DFT results

Q: What does hybrid DFT (HSE06) give for tetragonal ZnRhV [#129] ((001) plane strained biaxially by -3%, remaining dimensions unchanged)?
A: The calculated bandgap is 0.00 eV.

Task: estimate the RS-DDH result for rhombohedral CuBa2O2F [#166] (-1% (0001) biaxial strain).
Answer: calculated bandgap 4.92 eV

Task: estimate the rMGGAC result for tetragonal GaInLi2Se4 [#82] (at 8 GPa).
Answer: calculated bandgap 3.64 eV

Q: What does hybrid DFT (HSE06) give for Sc2CuGa3 [Pmm2]?
A: The calculated bandgap is 0.00 eV.

Q: What does hybrid DFT (HSE06) give for tetragonal MgTa3 [#123]?
A: The calculated bandgap is 0.00 eV.

Task: estimate the DFT (r2SCAN) result for orthorhombic ruthenium diboride (+0.5% (010) biaxial strain).
Answer: calculated bandgap 0.00 eV
In experiments on unstrained RuB2 (orthorhombic layered, puckered boron honeycomb, Pmmn), the band gap is 0 eV (metallic, no gap).

Task: estimate the evGW@r2SCAN result for monoclinic Pd2Cl5F3 [#8].
Answer: calculated bandgap 2.06 eV

Task: estimate the evGW@r2SCAN result for monoclinic Zn3Mg2O5 [#8].
Answer: calculated bandgap 4.40 eV
Experiment gives Zn0.6Mg0.4O (alloy, wurtzite, P63mc) an optical gap of 4.35 eV (film, 298 K, approximate, excitonic absorption edge, barrier layers, optical transmittance).